{"formula": "CsPt2Sn", "sg": "R-3m", "xc": "PBE", "mean atomic volume [Å³ per atom]": 31.2}
{"formula": "ScAl3C3", "sg": "P63/mmc, #194", "case": "(10-12) face", "xc": "r2SCAN", "surface energy [J m-2]": 2.29}
{"formula": "threefold F beside Si in HfO2 at Δμ(O) = −3 eV", "xc": "VASP (PBEsol, Makov-Payne)", "trap depth Et for the first electron [eV]": 0.377, "optical trap depth of the first electron [eV]": 2.12, "E_bind [eV]": 0.346}
{"formula": "GaAs with 50% GaP, doped with 10^18.25 cm⁻³ Zn, grown at 550 °C with anion share 0.57 and 10^−1 bar of hydrogen, annealed at 550 °C", "xc": "Our DFT code (r²SCAN)", "log10 of the hole concentration in cm⁻³": 18.14, "log₁₀(solubility/cm⁻³)": 19.96, "supersaturation (μ − μ_sat) [eV]": -0.587}
{"formula": "Y3ThP4", "sg": "Pm-3m, #221", "case": "(100) face", "xc": "r2SCAN", "r2SCAN molecular adsorption energy of H2 [eV]": -0.12}
{"formula": "ZrO2", "sg": "P42/nmc", "xc": "r2SCAN", "theoretical minimum direct band gap [eV]": 4.71, "experimental value": "ZrO2 (tetragonal, P42/nmc): smallest direct gap = 5.87 eV (film, nanostructure, 5 nm layers in Al2O3 nanolaminate, Al2O3 absorption subtracted, optical transmission and reflection)"}
{"formula": "CsLaBe4N4", "sg": "P4/mbm, #127", "xc": "r²SCAN+rVV10", "theoretical energy band gap [eV]": 1.13}
{"formula": "ZnBe3Te4", "sg": "P3m1", "xc": "r²SCAN+rVV10", "mean atomic volume [Å³ per atom]": 23.8}
{"formula": "Mg2P2Se6", "sg": "R-3, #148", "xc": "r²SCAN+rVV10", "magnetic moment per atom [μ_B/atom]": 0.00}
{"formula": "LiBaIr", "sg": "P63/mmc, #194", "xc": "PBE", "E_form [eV/atom]": 0.02}
{"formula": "MnBrCl", "sg": "P3m1, #156", "xc": "r²SCAN+rVV10", "E_exf per unit area [meV/Å^2]": 12.7}
{"formula": "B2 rhodium aluminide", "sg": "Pm-3m, #221", "xc": "PBE", "density ρ [g cm⁻³]": 7.98, "decomposition energy ΔEd (compound minus competing phases) [meV per atom]": -340, "cohesive energy per atom [eV/atom]": 5.66, "total DOS at the Fermi energy [per eV per atom]": 0.25, "experimental value": "density = 8.1 g/cm³ (X-ray)"}
{"formula": "K2PdP2", "sg": "Cmcm", "xc": "r²SCAN+rVV10", "E_form [eV/atom]": -0.62}
{"formula": "B4O5S", "sg": "P-1, #2", "xc": "r²SCAN+rVV10", "self-trapping energy EST of a hole [eV]": 0.53, "single-particle level of the hole polaron measured from the VBM [eV]": 1.30}
{"formula": "4H-SiC co-doped with Al (10^18 cm⁻³) and Ge (10^19.8 cm⁻³) and grown at 1400 °C with an anion share of 1", "xc": "VASP (PBEsol with hybrid band edges)", "log10 of the hole concentration in cm⁻³": 15.97, "log10 of the compensating charge density in e/cm³": 13.11, "supersaturation (μ − μ_sat) [eV]": -0.0354}
{"formula": "SrPd3", "sg": "Pm-3m, #221", "case": "(100) face, different surface termination", "xc": "PBE", "surface energy [J m-2]": 0.98}
{"formula": "KSrRu4P4", "sg": "Cmmm, #65", "xc": "r2SCAN", "E_form [eV/atom]": -0.89}
{"formula": "ThAl4C4", "sg": "I4/m, #87", "case": "(130) face", "xc": "r²SCAN+rVV10", "surface energy [J m-2]": 1.73}
{"formula": "CaMgSiS4", "sg": "Pnma", "xc": "a calculation of Eu²⁺'s light (r²SCAN+U ΔSCF and a learned potential's force constants)", "FWHM of the Eu²⁺ emission band at room temperature [meV]": 222}
{"formula": "ThRu3C", "sg": "Pm-3m, #221", "case": "(221) face", "xc": "r2SCAN", "surface energy [J m-2]": 2.33}
{"formula": "Y2O2(SO4)", "sg": "I-42m", "xc": "r2SCAN", "self-trapping energy EST of a hole [eV]": 0.66, "single-particle level of the hole polaron measured from the VBM [eV]": 2.06}
{"formula": "LiBa2LuSi2", "sg": "P-4m2, #115", "case": "(001) face", "xc": "r²SCAN+rVV10", "surface energy [J m-2]": 0.43}
{"formula": "Pb3Mg4TiO12", "sg": "R3", "xc": "r²SCAN+rVV10", "magnetic moment per atom [μ_B/atom]": 0.00}
{"formula": "ThZn2", "sg": "P6/mmm, #191", "xc": "PBE", "E_form [eV/atom]": -0.28}